PET-MAD-S 1.6 (machine-learned potential) run on Ag₂HgGeSe₂Te₂ (Fmm2, #42), +1.5% axial strain in the [100] direction finished: average volume per atom = 29.6 Å3/atom
BLYP run on cubic BaF2 (Fm-3m), started as C2/m finished: average volume per atom = 20.9 Å3/atom [measured: volume = 19.86 Å³/atom (diffraction)]
r²SCAN run on ordered Cd₀.₂Hg₀.₄Zn₀.₄S (R3m, #160) finished: average volume per atom = 23.2 Å3/atom
BLYP run on AlAsO4 (F-43m) finished: average volume per atom = 20.9 Å3/atom [measured: AlAsO4 (P3121): volume = 13.68 Å³/atom (diffraction)]
r²SCAN run on chalcopyrite copper indium disulfide (I4̄2d, #122) finished: average volume per atom = 21.2 Å3/atom [measured: volume = 21.22 Å³/atom (diffraction)]
r²SCAN run on ordered ZnGe₀.₅Si₀.₅Sb₀.₅P₁.₅ (P1, #1) finished: average volume per atom = 21.3 Å3/atom
GFN1-xTB (tight binding) run on Cu₂ZnI₄ (I4̄2m, #121), +1% axial strain in the [100] direction finished: average volume per atom = 32.9 Å3/atom
MACE-MPA-0 (machine-learned potential) run on SrAuCuSi₂ (F222, #22) finished: average volume per atom = 19.0 Å3/atom
MACE-MPA-0 (machine-learned potential) run on Ta4Pd5Pt (Cmmm) finished: average volume per atom = 16.3 Å3/atom
BEEF-vdW run on TiRhCuSn (F4̄3m, #216) finished: average volume per atom = 15.9 Å3/atom
OFR2 run on Cs3K2AgSb2 (R-3m), -1.5% biaxial strain in the (0001) plane finished: average volume per atom = 39.0 Å3/atom
GGA-PBEsol run on TiV₂MoN₄ (P3m1, #156) finished: average volume per atom = 9.0 Å3/atom
r²SCAN run on MgHgGe2As4 (I-4) finished: average volume per atom = 25.0 Å3/atom
SCAN run on Pb2GeSi9 (P3m1) finished: average volume per atom = 22.9 Å3/atom
rSCAN run on ordered Ba₀.₅Ca₀.₅InAlTe₄ (P422, #89), under biaxial strain of -3% in the (001) plane finished: average volume per atom = 34.3 Å3/atom
HSE06+D3(BJ) run on Ti₃Sn₂S₅Se₅ (P3m1, #156) finished: average volume per atom = 20.8 Å3/atom
PET-OMat-S (machine-learned potential) run on SnGe (P-6m2) finished: average volume per atom = 30.0 Å3/atom
GGA-PBEsol run on Fr2MoAgBr6 (Fm-3m) finished: average volume per atom = 31.3 Å3/atom
GGA-PBEsol run on Ge₃Si₂C (P3m1, #156) finished: average volume per atom = 18.1 Å3/atom
r²SCAN run on Sr₂PdH₄ (I4/mmm, #139) finished: average volume per atom = 15.0 Å3/atom
HSE06 run on TiNbMoP₃ (R3, #146) finished: average volume per atom = 14.9 Å3/atom
r²SCAN run on Ag3NbS3Se (R3m) finished: average volume per atom = 28.2 Å3/atom
SG4 run on BaAgBSe₃ (C2/m, #12), pressure: 6 GPa finished: average volume per atom = 21.4 Å3/atom
HSE06 run on HfTa₂C₂ (Immm, #71) finished: average volume per atom = 13.7 Å3/atom
r2SCAN+rVV10 run on NaLuO₂ (P6₃/mmc, #194), +1% axial strain in the [11̄00] direction finished: average volume per atom = 13.1 Å3/atom
SevenNet-0 (machine-learned potential) run on Hf₂Ti₃VIn₂C₂ (Fmmm, #69) finished: average volume per atom = 16.0 Å3/atom
MS-B86bl run on WRuNi₂ (P4/mmm, #123) finished: average volume per atom = 12.5 Å3/atom
MS0 run on TaRuRhGa (F-43m) finished: average volume per atom = 14.6 Å3/atom
EAM (force field) run on MoPt2Au2 (P-3m1) finished: average volume per atom = 16.0 Å3/atom
CHGNet 0.3.0+D3(BJ) (machine-learned potential) run on MgBe2SeS2 (Cc), +1.2% uniaxial strain along [001] finished: average volume per atom = 17.2 Å3/atom
TM run on RuTiAl (I4mm, #107) finished: average volume per atom = 14.6 Å3/atom
HSE06 run on NaBeP (P6₃/mmc, #194) finished: average volume per atom = 17.1 Å3/atom